BeZnSe2 (#26)
functional: r²SCAN
crystal density: 4.854 g/cm3
average nearest-neighbor distance: 2.293 Å
cell length a: 3.805 Å
b: 6.639 Å
c-axis length: 6.293 Å
shortest interatomic distance involving Zn: 2.433 Å

magnesium telluride (#160), biaxial ε∥ = +1%, (0001) plane
functional: r²SCAN
cell volume per atom: 34 Å3/atom
expt.: unstrained MgTe (P63mc): volume = 33.00 Å³/atom (diffraction)

CsAg2F3 (#71)
functional: LDA
cell volume per atom: 17 Å3/atom

Ca2CdSe3 (Immm)
functional: vdW-DF3-opt2
computed minimum vertical band gap: 0.231 eV